Calculated properties

| crystal | space group | case | measured | theory | result |
|---|---|---|---|---|---|
| V2PdNiSi2 | R3m | - | - | PET-OMat-S (machine-learned potential) | Voigt–Reuss–Hill shear modulus 18.76 GPa; Young's modulus E in the Hill approximation 53.89 GPa; C11 176.7 GPa; C12 114.4 GPa; C13 124.9 GPa; C33 190.4 GPa |
| Cd6S5Te | P3m1 | - | - | Stillinger-Weber (force field) | Voigt–Reuss–Hill shear modulus 35.86 GPa; Young's modulus E in the Hill approximation 89.43 GPa; C11 109.3 GPa; C12 36.39 GPa; C13 31.72 GPa; C33 112.2 GPa |
| Sc5YN6 | C2/m | - | - | PET-MAD-S 1.6+D3(BJ) (machine-learned potential) | Voigt–Reuss–Hill shear modulus 160.6 GPa; Young's modulus E in the Hill approximation 375.7 GPa |
| GeS | R3m | - | - | PBE | Voigt–Reuss–Hill shear modulus 26.30 GPa; Young's modulus E in the Hill approximation 63.96 GPa; C11 102.0 GPa; C12 28.49 GPa; C13 23.60 GPa |
| Li4AgAlSn2 | C2/m | - | - | PET-OMAD-S (machine-learned potential) | Voigt–Reuss–Hill shear modulus 17.39 GPa; Young's modulus E in the Hill approximation 44.68 GPa; Poisson's ratio (Voigt–Reuss–Hill average) 0.285; vL (polycrystal) 3.635 km s⁻¹; vt (polycrystal) 1.994 km s⁻¹; Debye temperature derived from elastic moduli 248.1 K |
| In2GaAl2Sb5 | Imm2 | - | - | PET-OMat-S (machine-learned potential) | Voigt–Reuss–Hill shear modulus 22.88 GPa; Young's modulus E in the Hill approximation 58.17 GPa |
| CaSrZr2O6 | Cmmm | - | - | PBEsol | Voigt–Reuss–Hill shear modulus 93.95 GPa; Young's modulus E in the Hill approximation 234.9 GPa; Poisson's ratio (Voigt–Reuss–Hill average) 0.250; vL (polycrystal) 7.494 km s⁻¹; vt (polycrystal) 4.326 km s⁻¹ |
| Ca3TaO4 | Pm-3m | on the lattice of Ca3VO4 | - | PET-OMat-S (machine-learned potential) | Voigt–Reuss–Hill shear modulus 60.02 GPa; Young's modulus E in the Hill approximation 147.5 GPa; C11 200.7 GPa; C12 35.37 GPa; C44 48.33 GPa; Poisson's ratio (Voigt–Reuss–Hill average) 0.228 |
| SnCSi | P3m1 | - | - | PET-MAD-S 1.6 (machine-learned potential) | Voigt–Reuss–Hill shear modulus 65.04 GPa; Young's modulus E in the Hill approximation 162.4 GPa; C11 205.2 GPa; C12 58.02 GPa; C13 50.44 GPa; C33 243.6 GPa |
| SnO2 | P3221 | - | SnO2 (P42/mnm): shear modulus 98 GPa (polycrystal, ultrasonic), Young's modulus 236 GPa (298 K) | MACE-MPA-0 (machine-learned potential) | Voigt–Reuss–Hill shear modulus 4.38 GPa; Young's modulus E in the Hill approximation 10.29 GPa; C11 15.67 GPa; C12 4.93 GPa; C13 -1.58 GPa; C33 13.97 GPa |
| Sn3N4 | I-43d | - | Sn3N4 (γ, spinel, Fd-3m): shear modulus 64 GPa (nanoindentation) | PBEsol | Voigt–Reuss–Hill shear modulus 39.50 GPa; Young's modulus E in the Hill approximation 101.0 GPa; C11 97.01 GPa; C12 65.70 GPa; C44 72.03 GPa |
| Al2PAs | R3m | - | - | SevenNet-0 (machine-learned potential) | Voigt–Reuss–Hill shear modulus 35.40 GPa; Young's modulus E in the Hill approximation 92.35 GPa; C11 131.9 GPa; C12 55.96 GPa; C13 49.12 GPa; C33 136.2 GPa |
| Ga4Al2SbAs5 | P3m1 | - | - | MACE-MPA-0 (machine-learned potential) | Voigt–Reuss–Hill shear modulus 30.39 GPa; Young's modulus E in the Hill approximation 78.90 GPa; C11 106.8 GPa; C12 48.66 GPa; C13 35.22 GPa; C33 135.4 GPa |
| CuNbO3 | R-3 | - | - | MACE-MPA-0+D3(BJ) (machine-learned potential) | Voigt–Reuss–Hill shear modulus 16.99 GPa; Young's modulus E in the Hill approximation 48.83 GPa; structural energy difference relative to the R-3c form 28.29 meV atom⁻¹; Poisson's ratio (Voigt–Reuss–Hill average) 0.437 |
| Ga2AlP3 | I-4m2 | on the lattice of Ga2AlAs3 | - | PBE | Voigt–Reuss–Hill shear modulus 42.76 GPa; Young's modulus E in the Hill approximation 95.67 GPa; C11 103.5 GPa; C12 2.63 GPa; C13 19.41 GPa |
| GeSi4C5 | I-4m2 | - | - | GFN1-xTB (tight binding) | Voigt–Reuss–Hill shear modulus 131.7 GPa; Young's modulus E in the Hill approximation 323.1 GPa; C11 396.5 GPa; C12 57.40 GPa; C13 136.0 GPa |